Simulation summary

Compound	Symmetry	Case	measured	Functional	Volume [Å³ per atom]
TaCaSi₄C₂N₅	Cmc2₁, No. 36	-	-	r2SCAN	11.1
Cd₂YLiTe₄	P3m1, No. 156	-	-	r²SCAN+rVV10	33.0
boron monoxide	I-42d, No. 122	-	-	r2SCAN	14.5
Mn₂LaKO₆	Fm-3m, No. 225	-	-	r²SCAN+U	10.9
Si2P2O	P-3m1	-	-	r²SCAN+rVV10	18.1
Au₂PtSc₃Si₂Sb	Imm2, No. 44	-	-	r2SCAN	20.1
In₅AgS₈	R-3m, No. 166	non-spin-polarized	-	r2SCAN	23.0
UKS₂	R-3m, No. 166	-	-	r2SCAN	27.2
imiterite (HgAg₂S₂)	P2₁/c, No. 14	-	volume 20.34 Å³/atom (diffraction)	r2SCAN	20.8
Sn₂GaTa₅	I4/mcm, No. 140	-	-	r2SCAN	18.1
YI₂	I4/mmm, No. 139	-	-	rev-vdW-DF2	32.9
VAlMg₂N₄	I-4, No. 82	-	-	r²SCAN+rVV10	11.5
Ca6BiO6	I4/mmm	-	-	rev-vdW-DF2	15.4
Tc₂Nb₂C₃	C2/m, No. 12	-	-	PBEsol	11.7
Ga₂In₂ZnAs₄Te	Cm, No. 8	-	-	r²SCAN+rVV10	25.7
thorium(IV) sulfide	P4/nmm, No. 129	-	ThS2 (Pnma): volume 22.25 Å³/atom (diffraction)	vdW-DF3-opt2	22.6
ZnGa2SiSb4	I-42m	-	-	r²SCAN+rVV10	27.8
CdCu₂GeTeSe₃	Cm, No. 8	-	-	r²SCAN+rVV10	24.1
aluminum monosulfide	P2/m, No. 10	-	-	r2SCAN	23.6
Y6MgNi2	Immm	-	-	r2SCAN	25.9
Dy2Ir3Al	R-3m	-	-	r2SCAN	17.7
Ta₂Ni₄O₉	P-3c1, No. 165	-	-	r²SCAN+U	10.6
LiCu2Bi8As	P3m1	-	-	rev-vdW-DF2	29.4
V₃ScB₈	P6/mmm, No. 191	-	-	r2SCAN	8.2
HgCd2Pt3Te6Cl6	P-31m	-	-	r²SCAN+rVV10	26.6
NbTa₃Tl₂O₁₁	C2/c, No. 15	-	-	r2SCAN	12.7
Al₂ZnC₂	I-42d, No. 122	-	-	r2SCAN	11.7
BeLiP	P6₃mc, No. 186	-	BeLiP (P4/nmm): volume 13.15 Å³/atom (diffraction)	r²SCAN+rVV10	11.9
Al₃GaN₄	I-42m, No. 121	-	-	HSE06	10.6
Al3Ti4N7	P3m1	-	-	r2SCAN	10.0
In₉Er₇O₂₄	R-3, No. 148	-	-	LDA	13.2
PtSnS4	P2/c	-	-	r²SCAN+rVV10	21.5